Simulation summary

According to r²SCAN, the Mg-Y-Ni compound Mg₂YNi₂ (I4/mmm) has a calculated energy band gap of 0.00 eV. According to HSE06, Sn₄SiGe₃ (Pmm2) (+6.75% shear strain between [001] and [100]) has a calculated energy band gap of 0.00 eV. At the HSE06+D3(BJ) level, 1T-NbTe2 (P-3m1) (at 2 GPa) shows a calculated energy band gap of 0.00 eV. In experiments on NbTe2 (C2/m) at ambient pressure, the band gap is 0 eV (a metal, no gap). At the DD-r²SCANH level, CsRbSn2O3 (R-3m) shows a calculated energy band gap of 2.53 eV. At the rev-vdW-DF2 level, Mg2VI6 (P-31m) shows a calculated energy band gap of 1.32 eV. According to HSE06, PbCd2SSe2 (P-3m1) has a calculated energy band gap of 0.83 eV. According to MS2, calcium gold phosphide (Ca₂AuP) (Fm3̄m) has a calculated energy band gap of 0.48 eV. At the r²SCAN level, strontium silver gold antimonide (Sr₂AgAu₄Sb₃) (P4̄m2) (on the lattice of Ba2AgAu4Sb3) shows a calculated energy band gap of 0.00 eV. According to AK13, Cd₂PbS₂Te (I4̄m2) (on the lattice of Cd2HgS2Te) has a calculated energy band gap of 2.39 eV. According to rMS-RPBEl, hafnium zirconium sulfide (HfZr₄S₁₀) (C2/m) has a calculated energy band gap of 1.12 eV. According to HSE06, orthorhombic MoB (+1.2% biaxial strain in the (100) plane) has a calculated energy band gap of 0.00 eV. Experimentally, unstrained MoB (β, Cmcm) has a band gap of 0 eV (metallic, no gap). At the HSE06 level, In₄N₂S₂Se (C2/m) shows a calculated energy band gap of 0.94 eV. At the B3PW91 level, indium gallium aluminum antimonide (In₃Ga₂AlSb₆) (Pmm2) shows a calculated energy band gap of 0.90 eV. At the TM level, Rh2Cu (I4/mmm) (on the lattice of Au2Cu) shows a calculated energy band gap of 0.00 eV. According to evGW0@PBEsol, SrPbN2 (I-42d) has a calculated energy band gap of 0.93 eV. At the M05-2X level, LaAuSe2 (C2/m) (-2% biaxial strain in the (001) plane) shows a calculated energy band gap of 4.18 eV. At the PBEsol level, SnHf₂SiO₈ (C2/m) shows a calculated energy band gap of 1.95 eV. According to BEEF-vdW, CaMgAgAuZn (C222₁) has a calculated energy band gap of 0.00 eV. At the HSE06 level, palladium nickel silicide (PdNi₃Si₄) (Amm2) (+2% biaxial strain in the (100) plane) shows a calculated energy band gap of 0.00 eV. At the WC level, TiO₂-II (Pbcn) shows a calculated energy band gap of 2.63 eV. Measurements on TiO2 (Pbcn) find an optical gap of 3.18 eV (nanostructure, roughly, taken as an indirect gap, at an unstated temperature, by EELS and diffuse reflectance, on a nanocrystalline powder). According to HSE06, InGa₃P₂Bi₂ (P4̄m2) has a calculated energy band gap of 0.00 eV. According to HSE06, barium silver titanium fluoride (BaAg₂TiF₈) (P2/m) has a calculated energy band gap of 3.74 eV. According to HSE06, magnesium aluminum oxide (Mg₃Al₂O₆) (R3m) has a calculated energy band gap of 5.42 eV. At the HSE06 level, magnesium cadmium tin sulfide (MgCdSnS₃) (P3m1) shows a calculated energy band gap of 1.23 eV.